Crystal & Space group & Case & Method & Remark & Result & measured \\
\hline
CO2 & P6222 & - & r²SCAN & - & minimum optical phonon frequency ω_min at the Γ point (imaginary modes negative) -260.7 cm^-1; average ε_∞ 3.158 & - \\
Cu3Au5 & I4/mmm & -1.6% [110] uniaxial strain & GGA-PBEsol & - & ⟨ε_⊥⟩ 0.710 % & - \\
In2Al4PAs5 & Cm & - & PW91 & - & electron band mass 0.09 m0 & - \\
NbWS3Se & P3m1 & - & PBE+D3(BJ) & - & mean atomic volume 18.6 Å3/atom & - \\
NbTa2C2Si & P-3m1 & lattice fixed to that of ZrTa2C2Si & GGA-PBEsol & - & calculated band gap E_g 0.00 eV & - \\
Pd2AgCu & Fm-3m & - & PET-OMat-S (machine-learned potential) & - & E_f -0.03 eV/atom & - \\
GaAl2Sb2As & P3m1 & - & PET-OMat-S (machine-learned potential) & - & minimum optical phonon frequency ω_min at the Γ point (imaginary modes negative) 44.52 cm^-1 & - \\
theta-TaN & P-6m2 & - & GGA-PBE & without LO-TO splitting & ω_max(Γ) 530 cm^-1 & - \\
Li8TiO6 & P63cm & - & HSE & - & calculated lowest direct band-gap energy E_dir 6.115 eV & - \\
Mg4TiSiO8 & P3m1 & - & r²SCAN & - & mean atomic volume 10.8 Å3/atom & - \\
HfZrVN3 & P3m1 & - & PET-MAD-S 1.6 (machine-learned potential) & - & mean atomic volume 10.8 Å3/atom & - \\
Fe3NiB2 & Cmcm & +1% equibiaxial strain in (001) & PET-OMat-S (machine-learned potential) & - & mean atomic volume 9.1 Å3/atom & - \\
K2LuAuI6 & Fm-3m & - & PET-OMat-S (machine-learned potential) & - & E_f -1.15 eV/atom & - \\
Ni6GaAl & P4/mmm & at 1.5 GPa & GGA-PBE & - & magnetic moment 0.20 μ_B/atom & - \\
W2MoS6 & - & isolated sheet & GGA-PBE & - & calculated lowest direct band-gap energy E_dir 1.867 eV & - \\
Ag2TaNbO6 & R3 & - & r²SCAN & - & calculated band gap E_g 2.32 eV & - \\
Pb2HfSnO6 & P4/mmm & - & GGA-PBEsol & - & mean atomic volume 13.7 Å3/atom & - \\
Ag3In3Bi2 & Pm & at 6 GPa & GGA-PBEsol & - & mean atomic volume 21.7 Å3/atom & - \\
MoAl12 & Im-3 & - & GGA-PBEsol & - & mean atomic volume 16.5 Å3/atom & - \\
Hf3ZrO8 & Pmm2 & - & GGA-PBE & doubtful & harmonic mean of the directional hole effective masses 1.213 m0 & - \\
Y2ScInN4 & R3m & - & GGA-PBEsol & - & C13 95.35 GPa; C33 339.9 GPa; C44 95.75 GPa; isotropic Poisson ratio (VRH) 0.250; isotropic aggregate V_P 7.205 km/s; transverse sound velocity v_t of the polycrystalline aggregate 4.159 km/s & - \\
4H-ZnS & P6_3mc & +0.75% equibiaxial strain in (0001) & DFT-LDA & - & electron band mass 0.16 m0 & unstrained ZnS (phase not stated): electron mass = 0.28 m_e (300 K) \\
CdCo7O8 & Cm & - & PBE+U & - & mean atomic volume 12.7 Å3/atom & - \\
ordered GaP0.5Sb0.5 & P-4m2 & +3% equibiaxial strain in (001) & GGA-PBEsol & - & minimum optical phonon frequency ω_min at the Γ point (imaginary modes negative) 68.76 cm^-1 & - \\
Hf4Zr3Mn & Pmm2 & +1.12% [001]/[010] shear strain & DFT-LDA & - & electronic DOS in a window of about ±0.2 eV centered on the Fermi energy 1.065 states/eV per atom; spin polarization ratio near the Fermi energy 4.79 %; maximum site-projected spin moment 3.084 Bohr magnetons & - \\
A-Gd2O3 & - & -1% equibiaxial strain in (0001) & r²SCAN & - & mean atomic volume 14.1 Å3/atom & unstrained Gd2O3 (Ia-3): volume = 15.80 Å³/atom (293 K, diffraction) \\
alpha-AlF3 & - & - & PET-OMat-S (machine-learned potential) & - & mean atomic volume 11.6 Å3/atom & volume = 10.92 Å³/atom (diffraction) \\
YScAl2N4 & Pmm2 & -3% equibiaxial strain in (001) & GGA-PBE & - & longest center-to-vertex distance in the N coordination polyhedron 2.357 Å; lattice strain perpendicular to the (001) planes 1.463 % & - \\
Pb2ZrTiO6 & Pmm2 & +3% equibiaxial strain in (001) & GGA-PBEsol & - & mean atomic volume 13.8 Å3/atom & - \\
Hf2TiNbN4 & Cmmm & - & TPSS & doubtful: it includes the strain energy of another functional's geometry & relative energy vs. P2/m ordering 4.608 meV atom⁻¹ & - \\
VSSe & - & sheet, +1% biaxial strain in its plane & BLYP & - & maximum site-projected spin moment 1.088 Bohr magnetons; E_strain 2.158 meV atom⁻¹; mean in-plane 2D stress (positive = tensile) 1.027 N/m & - \\
ordered Ni2Ge0.75Si0.25 & Pmm2 & - & AM05 & doubtful: it includes the strain energy of another functional's geometry & E_f -0.40 eV/atom & - \\